Simulation summary

Calculations on Cu2HgSiS2TeSe (P1) with optPBE-vdW (remark: doubtful: the gap is so narrow that the bands may be inverted) yield a mean electron mass of 0.07 electron masses.

Calculations on AuRuTi4 (P4/mmm, no. 123) with DFT-PBEsol yield a reflectance at 589 nm of 62.23 %, a refractive index at 589 nm of 3.740, an extinction coefficient at 589 nm of 4.140, a refractive index at 193 nm of 1.169 and an extinction coefficient at 193 nm of 2.435.

With GFN1-xTB (tight binding), we obtain for Rh8Zr (I4/mmm, no. 139) an elastic constant C44 of 65.01 GPa, a Poisson's ratio (Hill average) of 0.329, a longitudinal speed of sound in a polycrystal of 4.744 km/s, a transverse speed of sound in a polycrystal of 2.396 km/s and an elastic Debye temperature of 320.4 K.

Calculations on BaSc2Al2O7 (P63/m) (at 4.5 GPa) with r2SCAN+rVV10 (remark: doubtful) yield a mean electron mass of 0.55 electron masses.

Calculations on W3TaS8 (P-6m2, no. 187) with hybrid DFT (HSE06) yield a calculated band gap of 0.00 eV.

With rev-vdW-DF2, we obtain for SnZrS2Se2 (P3m1, no. 156) (+1.2% biaxial strain in the (0001) plane) a mean electron mass of 0.44 electron masses.

With PBEsol+DMFT, we obtain for Fe4Pt2Au3 (Imm2) a largest lasting moment of a d shell in the paramagnet of 2.548 μB and a largest instantaneous moment of a d shell of 2.776 μB.

Calculations on Sc2ZrNiCu2Ga3 (Cm) with DFT (r2SCAN) yield a density of states within about 0.4 eV of the Fermi level of 0.457 states/eV per atom and an energy relative to the Amm2 order of -1.329 meV/atom.

With r2SCAN+rVV10, we obtain for C4H8N2S2 (C2/c) (at 6 GPa) a volume of 7.6 Å³ per atom. When C4H8N2S2 (C2/c) at ambient pressure is measured, the volume is 9.57 Å³/atom (273 K, diffraction).

With DFT (LDA), we obtain for HgCdMg3SeTe4 (Cm, no. 8) a volume of 32.0 Å³ per atom.

With hybrid DFT (HSE06), we obtain for Al3Hg2 (P-3m1, no. 164) a lowest optical phonon at the zone centre (negative if imaginary) of 34.45 cm⁻¹.

With DD-RSH-CAM, we obtain for O2BrF (Cc, no. 9) (at 1 GPa) a calculated smallest direct gap of 6.643 eV.

Calculations on SrBa3Ge2O8 (Amm2, no. 38) with rigid-ion Morse (force field) yield a lowest optical phonon at the zone centre (negative if imaginary) of 93.35 cm⁻¹.

With DFT (r2SCAN), we obtain for Sr2GeO2Te2 (C2/m, no. 12) (remark: doubtful) a mean electron mass of 1.39 electron masses.

With PET-OMAD-S (machine-learned potential), we obtain for NbBaSb2 (R-3m, no. 166) an energy of formation of -0.40 eV per atom.

Calculations on LiSb3O8 (C2/m) with hybrid DFT (HSE06) (remark: doubtful: it includes the strain energy of another functional's geometry) yield an energy of formation of -1.28 eV per atom.

Calculations on ZrTaSTe3 (P3m1, no. 156) with rev-vdW-DF2 yield a bulk modulus of 35 GPa.

With DFT-PBEsol, we obtain for CuInSe2 (R-3m) a volume of 19.6 Å³ per atom. Measurements on CuInSe2 (I-42d) find a volume of 24.26 Å³/atom (diffraction).

With rVV10+SOC, we obtain for BaGe2 (P6/mmm, no. 191) an energy of formation of -0.51 eV per atom.

Calculations on Zr6GeBi2 (P-6) with TM yield a density of states within about 0.4 eV of the Fermi level of 0.693 states/eV per atom.

With PBE0-1/3, we obtain for Au2Mo2O7 (P-1) a calculated band gap of 3.28 eV.

With r2SCAN+D3(BJ), we obtain for C18H10F2N2Se4 (P-1) a volume of 11.3 Å³ per atom.

Calculations on NbTa2Ti3Ge4 (Amm2, no. 38) (-1% biaxial strain in the (001) plane) with DFT (r2SCAN) yield a lattice constant a of 3.462 Å, a lattice constant b of 9.490 Å, a lattice constant c of 9.722 Å, a density of 9.243 g/cm³, a mean distance to the nearest neighbour of 2.566 Å and a shortest distance from Nb to its first shell of neighbours of 2.622 Å.

With hybrid DFT (HSE06), we obtain for ZrRhGa (P-62m) a volume of 16.7 Å³ per atom.

Calculations on NiCoW2Nb4 (R-3m, no. 166) with DFT-PBEsol yield a net moment of 0.09 μB per atom.

Calculations on N2Te3O (Cc, no. 9) with rev-vdW-DF2 yield a volume of 19.9 Å³ per atom.

Calculations on PNO2F6 (C2/m) (at 1 GPa) with QSGW yield a calculated smallest direct gap of 11.47 eV.

Calculations on CdHgTeSe (P4/mmm, no. 123) with DFT-PBEsol yield a density of states within about 0.2 eV of the Fermi level of 0.380 states/eV per atom and a mean Fermi velocity of 6.815 10⁵ m/s.

Calculations on Nb4Co3Ni3Cu2 (Pm) with PET-OMat-S (machine-learned potential) yield an energy of formation of -0.10 eV per atom.

With WC, we obtain for PbNbF6 (Fm-3m) a calculated band gap of 0.00 eV.

With PBE0-1/3, we obtain for Cd5BeTe6 (P3m1, no. 156) a calculated band gap of 2.87 eV.

Calculations on CuSrCa2O4 (Cmmm, no. 65) with DFT (r2SCAN) yield a density of 4.260 g/cm³, a mean distance to the nearest neighbour of 2.156 Å, a lattice constant a of 6.280 Å, a lattice constant b of 8.136 Å, a lattice constant c of 4.506 Å and a mean distance from the Sr site to its 4 nearest neighbours of 2.269 Å.